Calculated properties

Crystal & Space group & System & Theory & Remark & Result & experimental value \\
\hline
Ba3Pd3Zn3Ga2Si & Cm & - & r²SCAN+SOC & doubtful: it includes the strain energy of another functional's geometry & formation enthalpy -0.53 eV/atom & - \\
CuLaSn & P6₃mc & - & PBEsol & - & electronic density of states near the Fermi level (within about 0.2 eV) 0.215 states/eV per atom; G_Hill 39.48 GPa; Hill-averaged Young's modulus 99.89 GPa; elastic constant C11 144.9 GPa; elastic constant C12 55.77 GPa; elastic constant C13 56.13 GPa & - \\
AlAs₄BGa₂ & I-42m & using the Ga₂AlBP₄ cell parameters & r²SCAN & - & mean nearest-neighbor separation 2.152 Å; avg. 1NN shell distance (As site) 2.033 Å & - \\
rock-salt strontia & Fm-3m & 16 GPa & AM05 & - & V/N 14.8 Å^3/atom & SrO (Fm-3m) at ambient pressure: volume = 14.99 Å³/atom (diffraction) \\
CdZn5S4Te2 & Cm & - & PBEsol & - & V/N 22.8 Å^3/atom & - \\
Ga₃Ru₄Zr & P4/mmm & - & MACE-MPA-0 (machine-learned potential) & - & softest optical mode frequency at q = 0 (negative if unstable) 85.73 cm-1 & - \\
Hf₂Se₅Te₃Zr₂ & Pm & - & HSE06+D3(BJ) & - & computed band gap 0.00 eV & - \\
SrMoS4 & I41/a & - & PBEsol & doubtful & relative permittivity εr (electronic contribution, averaged over directions) 7.586; direction-averaged n(0) 2.754 & - \\
Bi₃Rh₄SbZr₄ & P-43m & - & r²SCAN & - & formation enthalpy -0.92 eV/atom & - \\
Pd5Mg & Cmmm & - & r²SCAN & without LO-TO splitting & highest phonon wavenumber at q = 0 (without LO–TO splitting) 259 cm-1 & - \\
Ga2SnTe4 & C2/m & - & HSE12s & doubtful: this method may have relaxed the cell to another structure than the given one & electronic density of states near the Fermi level (within about 0.2 eV) 0.092 states/eV per atom & - \\
Rb2Mg2H4ClF & I4/mmm & - & r²SCAN & - & V/N 16.1 Å^3/atom & - \\
Nb₂ZnZr₂ & I4/mmm & - & PBEsol & - & intrinsic resistivity at 300 K 41.0 μΩ cm & - \\
Cl₆CsGaSn & P312 & - & HSE06 & - & computed band gap 3.88 eV & - \\
In₂PbSn & I-4m2 & -2% [010] uniaxial strain & LDA & doubtful & mean Fermi speed 10.13 10⁵ m/s & - \\
Ba₂CdH₆ & P-3m1 & using the Ba₂MgH₆ cell parameters & DD-PBE0 & - & computed band gap 2.65 eV & - \\
At₂Cs₂K₂O & I4/mmm & using the Cs₂Rb₂OAt₂ cell parameters & PBE0 & - & softest optical mode frequency at q = 0 (negative if unstable) 27.18 cm-1 & - \\
Ti3Mg5 & Pmmm & - & TM & - & total magnetic moment per atom 0.35 μ_B/atom & - \\
O₄SnW & Cmmm & - & HSE06 & - & V/N 11.7 Å^3/atom & O4SnW (Pnna): volume = 13.65 Å³/atom (diffraction) \\
Y2RuCo3 & R-3m & - & HSE06 & - & elastic constant C44 -162.8 GPa; largest local magnetic moment (spin contribution) 2.071 μB & - \\
InN₂Sc & P3m1 & - & AM05 & - & computed smallest direct gap 1.513 eV & - \\
MgSO4 & Cmcm & - & r²SCAN & - & bulk modulus B 80 GPa & bulk modulus = 64.11 GPa (neutron powder diffraction to 6.4 GPa at room temperature) \\
S₃SeTiV & Cm & - & rVV10 & - & formation enthalpy -1.11 eV/atom & - \\
Cu₂HgSSeSiTe₂ & Cm & applied [001]–[010] shear of +2.4% & SOGGA & - & E_strained − E_unstrained 1.051 meV atom⁻¹; shear stress 0.595 GPa & - \\